Simulation summary

AlAs (aluminium arsenide), -2% uniaxial strain along [111] by GFN1-xTB (tight binding) -> total energy per atom referenced to zero strain 2.628 meV atom⁻¹, uniaxial stress (tension positive) -1.903 GPa
GaAs (gallium(III) arsenide), -3% biaxial strain in the (111) plane by PBEsol -> atomic volume 22.0 Å³ per atom [observed: unstrained GaAs (F-43m): volume 22.59 Å³/atom (diffraction)]